DFT (r2SCAN) run on barium antimonide (Ba2Sb) (Fm-3m) finished: volume = 46.8 A^3/atom
DFT (r2SCAN) run on nickel palladium platinum antimonide (Ni2PdPt3Sb6) (R-3) finished: density of states within about 0.4 eV of the Fermi energy = 0.498 states/eV per atom, ω_max(Γ) of the simulation cell = 218.4 cm⁻¹, mixing enthalpy with respect to P-3m1 NiPtSb2 and P-3m1 PdPtSb2 = 11.57 meV atom⁻¹
DFT-LDA run on GeSi3 (I-42d), uniaxial [100] strain of +1.5% finished: lowest zone-centre optic mode frequency (negative when imaginary) = 114.5 cm⁻¹
PET-OMAD-S (machine-learned potential) run on Sc2In3Ga3N8 (P3m1) finished: elastic tensor component C44 = 52.49 GPa, VRH Poisson's ratio = 0.322, polycrystalline P-wave velocity = 6.282 km/s, polycrystalline shear wave velocity = 3.217 km/s, Debye temperature (elastic) = 449.3 K
r²SCAN+D3(BJ) run on Ga2In2TeSe2S (Cm) finished: electron effective mass m* = 0.18 m0
BLYP run on TlGaCl5F (P1) finished: formation energy per atom = -1.04 eV atom⁻¹
PET-OMat-S (machine-learned potential) run on strontium silver iridium germanide (SrAgIrGe2) (I-4m2) (remark: without LO-TO splitting) finished: top zone-centre optical mode = 203 cm⁻¹
DFT (r2SCAN) run on Pb2Ge3C (Cm), cell parameters taken from Sn2Ge3C finished: mean NN distance = 2.214 Å, avg. 1NN shell distance (Pb site) = 2.309 Å
DFT (r2SCAN) run on AgGeNS (C2/c) finished: bulk modulus B_0 = 36 GPa
DFT (PBEsol) run on titanium indium aluminum carbide (Ti2InAlC) (P4/mmm) finished: bulk resistivity at room temperature = 41.6 μΩ cm
SOGGA run on intermetallic Ca2RuZn6 (P-3m1) finished: density of states within about 0.2 eV of the Fermi energy = 0.397 states/eV per atom
PET-OMat-S (machine-learned potential) run on intermetallic Ti2HfZn (I4/mmm) finished: bulk modulus B_0 = 101 GPa
DFT-LDA run on intermetallic MoNiAl2 (Fm-3m), +3% (001) biaxial strain finished: lowest zone-centre optic mode frequency (negative when imaginary) = 162.2 cm⁻¹
HISS run on Ba2FeTaO6 (barium iron tantalate) (Fm-3m) (remark: not the ground state) finished: lowest zone-centre optic mode frequency (negative when imaginary) = 131.0 cm⁻¹
DD-RSH-CAM run on lithium cadmium iodide (Li2CdI4) (Cmmm) finished: calculated band gap = 4.15 eV
rVV10 run on BP (P-6m2), -3% uniaxial strain along [1-100] (remark: without LO-TO splitting) finished: top zone-centre optical mode = 1006 cm⁻¹ [experiment: unstrained BP (zinc blende, F-43m): highest zone-centre phonon 794 cm⁻¹ (300 K, Raman scattering)]